Calculated properties

[PBE] cubic HfO2: volume = 11 Å³/atom; vs experimental value: volume = 11.15 Å³/atom (diffraction)
[PBE+D3(BJ)] β-tridymite SiO2 (space group P63/mmc, #194), (10-10) plane strained biaxially by +1.6%, remaining dimensions unchanged: theoretical smallest direct gap = 5.299 eV; vs experimental value: unstrained SiO2 (P42/mnm): optical gap = 8.75 eV (single crystal, 290 K, optical absorption threshold)
[PBE] Nb2Li16N8O (space group R-3, #148), -0.8% isotropic strain within the (0001) plane: energy relative to the unstrained cell = 0.717 meV/atom, mean in-plane stress, positive in tension = -1.246 GPa
[revPBE+D3(BJ)] sinoite (Si2N2O), +1% isotropic strain within the (001) plane: hole mass (harmonic mean over directions) = 2.688 m_e, energy relative to the unstrained cell = 1.768 meV/atom, mean in-plane stress, positive in tension = 2.538 GPa
[PBE] Sr2BiTaO6 (space group P4/mmm): formation energy = -2.3 eV/atom
[LDA] AlGa2B2N5 (space group Imm2, #44), -3.6% isotropic strain within the (001) plane: theoretical smallest direct gap = 3.058 eV
[r2SCAN] Ge2Sb2Te5 (space group Cm, #8), +1.5% uniaxial strain parallel to [001]: lattice constant a = 13.71 Å, lattice constant b = 6.083 Å, lattice constant c = 9.719 Å, density = 5.899 g/cm³, mean distance to the nearest neighbour = 2.819 Å, shortest distance from Te to its first shell of neighbours = 2.709 Å; vs experimental value: unstrained Ge2Sb2Te5 (phase not stated): density = 6.15 g/cm³ (approximate)
[PBE] Bi3CoPt2Lu3 (space group Imm2, #44): volume = 24 Å³/atom
[WC] cubic K2SnCl6 (space group Fm-3m): theoretical smallest direct gap = 2.341 eV
[PBEsol] Ru2BaSrO6 (space group Fm-3m, #225): density of states within about 0.2 eV of the Fermi level = 0.582 states/eV per atom, spin polarisation near the Fermi level = 11.61 %
[HSE06@PBE] Ge3SSeTe (space group Cm, #8), under uniaxial strain of +2.4% in the [001] direction, other dimensions fixed: theoretical smallest direct gap = 0.408 eV
[LDA] WC (space group P63mc, #186), with the lattice vectors of WN: mean Fermi velocity = 3.710 10⁵ m/s
[HSE03] α-GeTe (space group R3m), +2% biaxial strain in the (0001) plane: theoretical smallest direct gap = 0.618 eV
[RPBE] MoWTe4, freestanding sheet, both in-plane lattice constants changed by +2%: ionization energy = 4.8 eV
[AM05] paraelectric TaLiO3, under 4 GPa pressure (remark: doubtful): mean electron effective mass = 0.62 m_e
[CHGNet 0.3.0 (machine-learned potential)] GaAlN2 (space group Pmc21), -3% uniaxial strain along [010]: energy relative to the unstrained cell = 5.854 meV/atom, uniaxial stress, positive in tension = -5.351 GPa
[r2SCAN] Zr2GeSiO8 (space group P3m1, #156): theoretical smallest direct gap = 4.458 eV
[PBEsol] wurtzite MgO (space group P63mc, #186): elastic constant C33 = 105.1 GPa, elastic constant C44 = 61.64 GPa, Poisson's ratio (Hill average) = 0.339, longitudinal speed of sound in a polycrystal = 7.717 km/s, transverse speed of sound in a polycrystal = 3.808 km/s, elastic Debye temperature = 558.5 K; vs experimental value: MgO (Fm-3m): Debye temperature = 946 K (limit as T approaches 0 K); MgO (rock salt, Fm-3m): Poisson's ratio = 0.18 (293 K), longitudinal speed of sound = 9.67 km/s (300 K, Hill average of single-crystal constants, ultrasonic pulse), transverse speed of sound = 6.014 km/s (300 K, Hill average of single-crystal constants, ultrasonic pulse)
[r2SCAN+rVV10] 2H-MoTe2 (space group P63/mmc), +3.6% uniaxial strain along [1-100]: volume = 26 Å³/atom; vs experimental value: unstrained MoTe2 (P63/mmc): volume = 24.96 Å³/atom (diffraction)
[PBEsol] CuAuLa2Se4 (space group Pma2, #28), (001) plane strained biaxially by -3.6%, remaining dimensions unchanged: mean distance to the nearest neighbour = 2.575 Å, shortest distance from Se to its first shell of neighbours = 2.391 Å, longest distance from Se to its first shell of neighbours = 2.920 Å
[PBE] NbCu2KSe4 (space group Ama2, #40), -0.8% isotropic strain within the (001) plane: lattice constant a = 7.773 Å, lattice constant b = 19.17 Å, lattice constant c = 5.747 Å, density = 4.461 g/cm³, mean distance to the nearest neighbour = 2.568 Å, shortest distance from Nb to its first shell of neighbours = 2.423 Å; vs experimental value: NbCu2KSe4 (Ama2): a = 7.645, b = 18.791, c = 5.663 Å (diffraction, on the paper's own axes)
[PBE+U] GdCo9Ge2 (space group I41/amd): volume = 13 Å³/atom
[PBE] SnHfSi2O8 (space group I-4m2, #119), +1% isotropic strain within the (110) plane: volume = 11 Å³/atom
[PBEsol] InTaScC (space group P63mc, #186), +0.8% isotropic strain within the (0001) plane: strain normal to the (0001) plane = -0.389 %